DFT results

HSE06 run on Cu2CdGe3S8 (R-3m) finished: computed E_gap = 1.0 eV
r2SCAN+rVV10 run on In2Se3 (Cm) finished: K0 = 37 GPa [lab value: In2Se3 (beta' (monoclinic, layered), C2/m): bulk modulus 41.7 GPa (powder, synchrotron XRD in diamond anvil cell)]
HSE06 run on Ba2TeS (R-3m) finished: computed E_gap = 2.4 eV
r²SCAN run on CaTa2O6 (P-31m) finished: density = 6.92 g/cc, signed distance to the hull of all other phases (positive above) = 45 meV/atom, cohesive energy = 7.11 eV atom⁻¹
B3LYP run on SrCd11Zn11BeO24 (P1) finished: enthalpy of formation = -1.5 eV atom⁻¹
r²SCAN run on Lu3Hf2N4 (C2/m) finished: mean atomic volume = 14 Å^3/atom
HSE06 run on TlY2Cl7 (P21/c) finished: computed Eg^dir = 5.70 eV, computed E_gap with SO coupling = 5.41 eV
r²SCAN run on Ca3YRu4Ge2Si2 (P4mm) finished: mean atomic volume = 20 Å^3/atom